First-principles data

CdGaSbS [R3m] / DFT (r2SCAN) / shear modulus 26 GPa / Young's modulus 68 GPa
Cd2Sn2As3N [C2] / DFT (r2SCAN) / density 5.95 g/cm³ / energy above competing phases 108 meV/atom / cohesive energy 2.81 eV/atom / states at Fermi level 0.00 per eV per atom
CaZnOS [P63mc], (10-10) surface / DFT (r2SCAN) / surface energy 0.7 J/m2
NaGaSi2O6 [C2/c] / a learned potential, Reuss's bound at 300 K, on a structure that the potential relaxed and DFT didn't / Reuss bulk modulus at 300 K by a learned potential 127.9 GPa [measured: bulk modulus = 122 GPa (clinopyroxene, 300 K)]
Fe13Ge2(0 1 2) slab [P-1] / DFT (PBEsol) / work function 4.6 eV
Nb2FeCo3 [P63/mmc] / DFT (r2SCAN) / bulk modulus 185 GPa
Ba3Si6O9N4 [P3] / diffusion Monte Carlo on cohesion (with LDA's fixed nodes, against r2SCAN) / correction by diffusion Monte Carlo to the cohesive energy 0.00 eV per atom
V8Ga [I4/mmm] / PBEsol+DMFT at 600 K with a fixed double counting, paramagnetic / paramagnet's gap by DMFT 0.0 eV / mass enhancement by DMFT 1.32 / electronic heat capacity coefficient γ by DMFT, per formula unit 37.5 mJ/(mol K²) / largest instantaneous local moment along one axis by DMFT 1.93 μB / paramagnet's largest lasting local moment along one axis by DMFT 0.31 μB